Simulation summary

According to LAK, PbSnSSe (P4/mmm) (-1% uniaxial strain along [110]) has an atomic volume of 29 Å3/atom. At the DFT-PBE level, Zn5CdS6 (P3m1) (+3% biaxial strain parallel to (0001), zero out-of-plane strain) shows an electron band mass of 0.15 m₀. According to DFT (LDA), Sc2Ge2Te5 (P-3m1) (-0.8% (10-10) biaxial strain) has an atomic volume of 27 Å3/atom. At the DFT-PBE level, Al3B4N6P (Imm2) (+2% (100) biaxial strain) shows an atomic volume of 9 Å3/atom. At the SevenNet-0 (machine-learned potential) level, Pb2Cu5O6 (P-31m) shows a Voigt–Reuss–Hill shear modulus of 10.56 GPa, a Hill Young's modulus E_H of 30.56 GPa, a c11 of 107.5 GPa, a c12 of 93.01 GPa, a c13 of 83.29 GPa and a c33 of 130.3 GPa. At the DFT-r2SCAN level, PbCr3O7 (P21/m) shows a maximum local spin moment of 2.410 Bohr magnetons. According to DFT-PBEsol, ScCsF4 (I-4m2) (remark: doubtful; without LO-TO splitting) has a highest optical phonon frequency at Γ of 582 cm-1. At the DFT-PBEsol level, Zn2Li (P6/mmm) shows a theoretical band gap E_g of 0.0 eV. According to DFT-PBE, RuTiPb2O6 (Pmm2) (remark: doubtful: the k-mesh, or the interpolation on it, may be too coarse) has an electronic DOS in a window of about ±0.2 eV centered on the Fermi energy of 0.366 states/eV per atom and a spin polarization around the Fermi energy of 21.77 %. According to r²SCAN+rVV10, demicheleite-(I) (BiSI) (Pnma) (-3% uniaxial strain along [100]) has an electron band mass of 0.36 m₀. According to HSE06@PBE, BeCaO4 (P21/c) has a theoretical band gap E_g of 4.4 eV. At the GFN1-xTB (tight binding) level, wurtzite SiGe (P63mc) (started as wurtzite) shows an atomic volume of 23 Å3/atom. According to PET-OMat-S (machine-learned potential), WNb2Hf3N6 (Cmmm) has a frequency of the lowest Γ-point optical mode (negative values denote imaginary frequencies) of -196.6 cm-1. At the PBE+U level, CrIr3O6 (Cmmm) shows a maximum local spin moment of 3.750 Bohr magnetons. At the DFT-PBE level, SnHgSeTe (R3m) shows an atomic volume of 29 Å3/atom. At the DFT-r2SCAN level, ThGeSe (I4/mmm) (-2.4% uniaxial strain along [100]) shows an atomic volume of 24 Å3/atom. According to MACE-MPA-0 (machine-learned potential), Ni8GeSi7 (Pm) (+1% biaxial strain in the (100) plane) has a strain energy E_s of 1.776 meV per atom and a mean biaxial stress (tension positive) of 2.279 GPa. According to DFT-r2SCAN, fluorite-type Al2Au has a bulk modulus of 119 GPa. At the DFT-r2SCAN level, AlGaZnSe4 (I-4) (P = 0.5 GPa) shows a lattice parameter a of 5.545 angstrom, a c-axis lattice parameter of 10.90 angstrom, a density of 4.735 g/cc, an average nearest-neighbor distance of 2.410 angstrom, a shortest Al–neighbor distance in the first coordination shell of 2.399 angstrom and a longest center-to-vertex distance in the Al coordination polyhedron of 2.399 angstrom. According to DFT-PBEsol, FeNi (R-3m) (+1% strain along [0001], no Poisson relaxation) has an average nearest-neighbor distance of 2.472 angstrom, a shortest Fe–neighbor distance in the first coordination shell of 2.472 angstrom and a longest center-to-vertex distance in the Fe coordination polyhedron of 2.502 angstrom. At the DFT-PBEsol level, Hf2GeSiO8 (I-4) (-2.4% (110) biaxial strain) (remark: doubtful) shows a hole effective mass m_h* harmonically averaged over directions of 4.088 m₀ and a strain energy E_s of 14.54 meV per atom. At the DFT-PBE level, Sn2AlLiO6 (R3) (remark: doubtful: it includes the strain energy of another functional's geometry) shows a formation enthalpy of -2.0 eV atom⁻¹. At the PBE+D3(BJ) level, Cs3HI2 (P4/mmm) shows a hole effective mass m_h* harmonically averaged over directions of 2.228 m₀. According to DFT (LDA), HfC (P63mc) has a theoretical band gap E_g of 0.0 eV. At the r²SCAN+rVV10 level, BAs (P63/mmc) (-0.5% (0001) biaxial strain) (remark: doubtful: the gap is so narrow that the bands may be crossed or inverted) shows a theoretical band gap E_g of 0.1 eV. In experiments on unstrained BAs (cubic (zinc blende), F-43m), the band gap is 1.82 eV (single crystal, 300 K, UV-visible absorption). At the DFT-PBE level, ZnSiO3 (C2/m) shows a mean Si-site bond distance (CN = 6) of 1.838 angstrom. According to DFT (LDA), MnZnO2 (P4mm) has a net spin moment of 1.0 μ_B/atom. According to MACE-MPA-0 (machine-learned potential), Ga2InLuO6 (R3) has a Voigt–Reuss–Hill shear modulus of 67.46 GPa, a Hill Young's modulus E_H of 176.6 GPa, a c11 of 284.1 GPa, a c12 of 144.3 GPa, a c13 of 89.35 GPa and a c33 of 208.8 GPa. According to DFT-PBE, rhombohedral NbKO3 (R3m) (+0.8% (0001) biaxial strain) has an electron band mass of 1.14 m₀. At the PET-MAD-S 1.6 (machine-learned potential) level, Zr2CN (R-3m) (+0.5% (0001) biaxial strain) shows a strain energy E_s of 0.875 meV per atom and a mean biaxial stress (tension positive) of 2.229 GPa. According to DFT-r2SCAN, SiGeC4N8 (P-43m) has a theoretical band gap E_g of 4.9 eV. At the PET-OMat-S (machine-learned potential) level, a two-dimensional structure of Ti2N2FBr (+0.5% in-plane biaxial strain) shows a frequency of the lowest Γ-point optical mode (negative values denote imaginary frequencies) of -105.6 cm-1.